Within PBE+D3, α-silicon nitride (space group P31c) (remark: doubtful: it includes the strain energy of another functional's geometry) is found to have a formation energy of -1.15 eV per atom. In experiments on it, the formation enthalpy is -828.7 kJ/mol, or -1.227 eV/atom (powder, 298.15 K, fluorine combustion calorimetry).
Within DFT (PBEsol), CoSi2 (space group I4/mmm) is found to have a formation energy of -0.21 eV per atom. As measured, CoSi2 (Fm-3m) has a formation enthalpy of -24.6 kcal/mol (298 K).
Within DFT-LDA, monoclinic NiZrGe2Si2 (space group C2) (remark: doubtful: it includes the strain energy of another functional's geometry) is found to have a formation energy of -0.17 eV per atom.
Within r2SCAN meta-GGA, tetragonal GaIn2YN4 (space group I4/mmm) (remark: doubtful: it includes the strain energy of another functional's geometry) is found to have a formation energy of -0.44 eV per atom.
Within PET-MAD-S 1.6 (machine-learned potential), Ag2CuIn (space group P3m1) is found to have a formation energy of 0.11 eV per atom.
orthorhombic SnMnO4 (space group Cmmm) was studied in DFT (PBE), where its formation energy equals -1.60 eV per atom.
Within DFT (PBEsol), rhombohedral Cr2AlCuSe6 (space group R3) is found to have a formation energy of -0.45 eV per atom.
trigonal Al6AsSb5 (space group P3m1) was studied in SevenNet-0 (machine-learned potential), where its formation energy equals -0.22 eV per atom.
Within MACE-MPA-0+D3(BJ) (machine-learned potential), orthorhombic GaScYN3 (space group Imm2) is found to have a formation energy of -1.27 eV per atom.
tetragonal ordered Sc0.25Ga0.5Al0.25N (space group P-42m) was studied in DFT-LDA (remark: doubtful: it includes the strain energy of another functional's geometry), where its formation energy equals -1.18 eV per atom.
Within DFT (PBEsol), trechmannite (AgAsS2) is found to have a formation energy of -0.13 eV per atom.
Within DFT-LDA, hexagonal AlYN2 (space group P-6m2) is found to have a formation energy of -1.39 eV per atom.
Within RPBE, tetragonal yttrium niobate (space group P-4m2) (remark: doubtful: it includes the strain energy of another functional's geometry) is found to have a formation energy of -2.88 eV per atom.
Within PBE+D3, rhombohedral zinc silicon nitride (space group R3m) is found to have a formation energy of -0.51 eV per atom.
Within DFT (PBE), orthorhombic Ti2SnBaO6 (space group Pmm2) is found to have a formation energy of -2.68 eV per atom.
monoclinic ordered Na0.5Li0.5YTe2 (space group Cm) was studied in r2SCAN meta-GGA, where its formation energy equals -1.54 eV per atom.